Calculated properties

r2SCAN+D4, from the optical spectrum run on mitrofanovite Pt3Te4 in R-3m finished: Drude plasma frequency = 4.41 eV
HSE06+D3 run on LiGaW2O8 in P2/c, No. 13 finished: V/N = 10.4 Å^3/atom
r2SCAN meta-GGA run on n = 2 Ruddlesden–Popper Sr3Ti2O7 finished: G-modulus = 93 GPa, modulus of elasticity in tension = 232 GPa
DFT (PBEsol) run on SmNiTl in P-62m finished: D_calc = 11.16 g/cm³, total density of states (TDOS) at EF = 0.91 per eV per atom
r2SCAN meta-GGA run on MgSnO3 in Pnma, No. 62 finished: D_calc = 5.78 g/cm³, cohesion energy = 4.94 eV atom⁻¹
Boltzmann equation in r2SCAN run on Cd4ZnO5 in R3m, No. 160 finished: off-diagonal share of the lattice thermal conductivity at 300 K from r2SCAN Boltzmann transport = 3.53 %, anisotropy factor κ_lat(max)/κ_lat(min) at T = 300 K from the BTE with the r2SCAN meta-GGA = 1.73, minimum over directions of the lattice thermal conductivity κl at 300 K from r2SCAN Boltzmann transport = 4.41 W/(m·K), average frequency-normalised phonon broadening at 300 K at the r2SCAN level = 2.3 %, isotropic average of the lattice thermal conductivity tensor at 300 K (Boltzmann transport, r2SCAN meta-GGA) = 6.55 W/(m·K)
r2SCAN+rVV10 run on massicot (PbO) finished: theoretical minimum direct band gap = 2.71 eV; vs observed: PbO (P4/nmm): smallest direct gap 2.84 eV (300 K, optical absorption)
DD-r2SCANH with spin-orbit coupling run on fersmite (CaNb2O6) finished: theoretical VBM–CBM gap = 6.23 eV